Simulation summary

When NbS [P-6m2] (under uniaxial strain of +0.75% in the [1-100] direction) is calculated with rev-vdW-DF2, the volume is 15.8 Å³/atom. When unstrained NbS (P-6m2) is measured, the volume is 15.55 Å³/atom (diffraction).